At the r2SCAN level, trigonal In2S3 [P3112] (temperature: 300) shows a r2SCAN BTE lattice thermal conductivity along c at 300 K of 0.79 W m-1 K-1.
At the r2SCAN level, RbAgIn2Te4 [C2/c] (temperature: 300) shows a r2SCAN BTE lattice thermal conductivity along c at 300 K of 0.22 W m-1 K-1.
At the r2SCAN+rVV10 level, tetragonal SnZnK2Te4 [I-42m] (temperature: 300) shows a r2SCAN BTE lattice thermal conductivity along c at 300 K of 2.57 W m-1 K-1.
At the r2SCAN level, triclinic Nb3CuO8 [P-1] (temperature: 300) shows a r2SCAN BTE lattice thermal conductivity along c at 300 K of 1.72 W m-1 K-1.
According to r2SCAN, orthorhombic ZnAs (temperature: 300) has a r2SCAN BTE lattice thermal conductivity along c at 300 K of 3.59 W m-1 K-1. Experiment gives it a thermal conductivity of 2 W/(m K) (295 K, total conductivity measured at 2-400 K).
According to r2SCAN, monoclinic V6CaO16 [Pm] (temperature: 300) has a r2SCAN BTE lattice thermal conductivity along c at 300 K of 1.74 W m-1 K-1.
At the r2SCAN level, tetragonal TaBO4 [I41/a] (temperature: 300) shows a r2SCAN BTE lattice thermal conductivity along c at 300 K of 12.57 W m-1 K-1.
According to r2SCAN+rVV10, tetragonal WCu2Te4 [I-42m] (temperature: 300) has a r2SCAN BTE lattice thermal conductivity along c at 300 K of 1.34 W m-1 K-1.
According to r2SCAN+rVV10, CuAu-I ordered InGaAs2 [P-4m2] (temperature: 300) has a r2SCAN BTE lattice thermal conductivity along c at 300 K of 18.69 W m-1 K-1. In experiments on In0.5Ga0.5As (alloy, F-43m), the thermal conductivity is 0.05 W/(cm K) (polycrystal, lattice part, minimum of the alloy series).
At the r2SCAN+rVV10 level, cubic HgMg3Te4 [P-43m] (temperature: 300) shows a r2SCAN BTE lattice thermal conductivity along c at 300 K of 2.23 W m-1 K-1.
According to r2SCAN, triclinic GaSi2PO2N4 [P1] (temperature: 300) has a r2SCAN BTE lattice thermal conductivity along c at 300 K of 49.70 W m-1 K-1.
According to r2SCAN, rhombohedral Ba3As2O8 [R-3m] (temperature: 300) has a r2SCAN BTE lattice thermal conductivity along c at 300 K of 1.51 W m-1 K-1.
According to r2SCAN, trigonal SnAlSbO6 [P312] (temperature: 300) has a r2SCAN BTE lattice thermal conductivity along c at 300 K of 29.40 W m-1 K-1.
According to r2SCAN, tetragonal Ta2BeSiO8 [I-4m2] (temperature: 300) has a r2SCAN BTE lattice thermal conductivity along c at 300 K of 12.47 W m-1 K-1.
At the r2SCAN level, rhombohedral LaGaB2O6 [R-3] (temperature: 300) shows a r2SCAN BTE lattice thermal conductivity along c at 300 K of 3.32 W m-1 K-1.
According to r2SCAN, zircon-type ScPO4 [I41/amd] (temperature: 300) has a r2SCAN BTE lattice thermal conductivity along c at 300 K of 22.27 W m-1 K-1.
According to r2SCAN, tetragonal SnCs2Ge [I-4c2] (temperature: 300) has a r2SCAN BTE lattice thermal conductivity along c at 300 K of 0.18 W m-1 K-1.
At the r2SCAN level, hexagonal CrMo2B6P12 [P-62m] (temperature: 300) shows a r2SCAN BTE lattice thermal conductivity along c at 300 K of 53.23 W m-1 K-1.
According to r2SCAN+rVV10, tetragonal AlGaAg2Te4 [I-42m] (temperature: 300) has a r2SCAN BTE lattice thermal conductivity along c at 300 K of 1.19 W m-1 K-1.